First-principles data

| formula | symmetry | system | theory | remark | calculated energy gap [eV] | experiment |
|---|---|---|---|---|---|---|
| ordered In0.8Ga0.2P | Imm2 | (100)-oriented surface, d_slab = 8.2 Å | DFT-PBEsol | - | 1.23 | bulk In0.8Ga0.2P (alloy, F-43m): band gap 1.54 eV (single crystal, 300 K, direct, absorption) |
| In2GaAs2Sb | Cm | (010)-oriented surface, d_slab = 8.6 Å | DFT-HSE06 | - | 1.56 | - |
| ScIn2GaO6 | R3 | - | DFT-HSE06 | - | 4.25 | - |
| Ga4Sb3As | P-43m | - | DFT-r2SCAN | doubtful: so small a gap may close between the k-points | 0.02 | GaAs0.25Sb0.75 (alloy, F-43m): band gap 0.68 eV (polycrystal, 300 K, optical) |
| Au (gold) | I4/mmm | - | DFT-r2SCAN | - | 0.00 | Au (Fm-3m): band gap 0 eV (a metal, no gap) |
| SnSSe | P-3m1 | freestanding sheet, 2-layer | HSE06@PBE | - | 1.45 | SnSSe (alloy, P-3m1): band gap 1.59 eV (nanostructure, diffuse reflectance) |
| AlSb (aluminium antimonide) | - | (110)-oriented film, roughly 8 Å in thickness, outermost Sb sites occupied by As | DFT-HSE06 | - | 0.00 | - |
| wurtzite gallium monoarsenide | P6_3mc | (10-10)-oriented surface, d_slab = 10.4 Å | DFT-PBE | - | 0.98 | bulk GaAs (zincblende, F-43m): band gap 1.4 eV |